Lattice constant a, by material and method

GdCoIn5 (P4/mmm)
- calculated, GGA-PBEsol: 4.517 Å
- lab: 4.568 Å (single crystal, X-ray diffraction)

YMn4Al8 (I4/mmm)
- calculated, r²SCAN: 8.752 Å
- calculated, GGA-PBE: 8.833 Å
- lab: 8.86 Å (tetragonal I4/mmm, powder XRD)

CsGa7 (R-3m)
- calculated, r²SCAN: 6.636 Å
- calculated, GGA-PBEsol: 6.645 Å
- lab: 6.62 Å

Lu2O2S (P-3m1)
- calculated, HSE: 3.711 Å
- calculated, r²SCAN: 3.7 Å
- calculated, GGA-PBE: 3.701 Å
- lab: 3.709 Å (La2O3 type)
- lab: 3.69 Å (hexagonal)
- lab: 3.708 Å (powder XRD)

Cs (Im-3m)
- calculated, HSE: 6.233 Å
- calculated, r²SCAN: 6.267 Å
- calculated, PBE0: 6.25 Å
- lab: 6.045 Å
- lab: 6.06 Å (bcc)
- lab: 6.13 Å (bcc)

Cs2PtH6 (Fm-3m)
- calculated, GGA-PBEsol: 8.839 Å
- calculated, HSE: 9.002 Å
- lab: 8.95 Å

Cs2HgF4 (I4/mmm)
- calculated, HSE: 4.688 Å
- calculated, GGA-PBEsol: 4.647 Å
- calculated, DFT-LDA: 4.537 Å
- lab: 4.625 Å (single crystal, single-crystal diffraction)

PdGa5 (I4/mcm)
- calculated, r²SCAN: 6.428 Å
- calculated, GGA-PBEsol: 6.398 Å
- lab: 6.435 Å (powder XRD)
- lab: 6.448 Å (Ga5Pd type)